strontium ruthenium oxide (SrRu$_{2}$O$_{6}$) (space group P-31m), (10-11) face, 6.8 Å slab; DFT (r2SCAN); theoretical electronic band gap 0.16 eV [expt.: bulk SrRu2O6 (P-31m): band gap 0.4 eV (single crystal, 10 K, Ru L3 RIXS)]
TaV3Cu2 (space group Amm2); DFT (r2SCAN); mean interatomic distance between tantalum and its 14 nearest neighbouring atoms 2.801 Å
Sc-Ag-Zn-Cd compound Sc$_{4}$Ag$_{2}$ZnCd (space group C2/m); DFT (LDA); average DOS within approximately ±0.4 eV of the Fermi level 1.010 states/eV per atom
Br2 Cl4 Pd1 Tl2 (space group I4/mmm), (101) face, 11.3 Å slab; mTASK; theoretical electronic band gap 1.76 eV
MoBr3 (space group Pmmn), neutral Br vacancy (site 3 of 4), 32-atom cell; hybrid DFT (HSE06); theoretical energy gap between occupied and unoccupied states 1.763 eV; total spin magnetic moment of the cell 1 Bohr magnetons; largest local spin magnetic moment μ$_{spin}$ 2.222 Bohr magnetons
Al5 As2 P2 Sb1 (space group R3m); revTPSS; electron band mass 0.31 mₑ
Hg2 Ni1 O6 Te1 (space group R-3), neutral oxygen vacancy defect (Vac$_{O}$), 40-atom cell, μ$_{i}$ = μ$_{i}$(pure element); DFT-PBEsol (remark: not the ground state); defect formation energy 1.87 eV
S2 Se1 Te1 W2 (space group P3m1), bismuth substituting for tellurium (Bi$_{Te}$) (site 2 of 2), 1-in-6 replacement; DFT-PBEsol; theoretical energy gap between occupied and unoccupied states 0.000 eV
Pt3B2 (space group R-3c), (10-10) surface, 5.1 Å film; DFT-PBEsol; γ$_{surf}$ 1.59 J/m^2
As1 Ga2 In2 P3 (space group Cm), (010) face, 10.1 Å slab; DFT (r2SCAN); theoretical minimum direct energy gap 1.730 eV
Na$_{2}$MnP$_{2}$O$_{7}$ (disodium manganese diphosphate) (space group P-1), silver substituting for sodium (Ag$_{Na}$) (5-fold site), 1-in-8 replacement; DFT (r2SCAN); total spin magnetic moment of the cell 20 Bohr magnetons; largest local spin magnetic moment μ$_{spin}$ 4.416 Bohr magnetons
Ba1 Ge1 O7 Si1 Zn2 (space group P2$_{1}$/m); DFT-PBEsol; ΔH$_{mix}$ relative to BaZn$_{2}$Si$_{2}$O$_{7}$ (Cmcm) and BaZn$_{2}$Ge$_{2}$O$_{7}$ (Cmcm) 0.162 meV atom⁻¹
5H-CaAlSi (space group P-6m2), Zr substituting for Ca (site 3 of 3), 1 in 15; DFT (r2SCAN); unit-cell edge length a 4.183 Å; unit-cell edge length c 21.51 Å; average of the 12 shortest interatomic distances from the doping site 3.112 Å; relative change in volume per atom -2.109 %
Fe-Pd-Ni compound Fe$_{2}$Pd$_{2}$Ni$_{5}$ (space group C2/m); DFT (r2SCAN); net spin moment 1.15 μB per atom
potassium lanthanum tantalum oxide (KLa$_{2}$TaO$_{6}$) (space group R3), strontium substituting for potassium (Sr$_{K}$), 1-in-4 replacement; PET-OMat-S (machine-learned potential) (remark: doubtful: the cells may differ in a second way, such as a distortion that only some of them made, so their differences needn't come from the stated change); substitution energy E$_{sub}$ -2.29 eV
TaNb2Mo2Si10 (space group Fmmm), (010) surface, 8.0 Å film; DFT-PBEsol; γ$_{surf}$ 2.21 J/m^2